scandium silver sulfide ScAgS2 (P3m1) / HSE / second-order elastic constant C33: 120.0 GPa / second-order elastic constant C44: 13.92 GPa / isotropic Poisson ratio (VRH): 0.351 / longitudinal wave speed cL in a polycrystal: 4.883 km s⁻¹ / transverse elastic wave velocity in the polycrystal: 2.339 km s⁻¹ / θD^el: 283.8 K
molybdenum(IV) oxide (MoO2) (R3m) / rev-vdW-DF2 / V/N: 11.4 Å³ per atom [lab value: MoO2 (P21/c): volume 10.96 Å³/atom (diffraction)]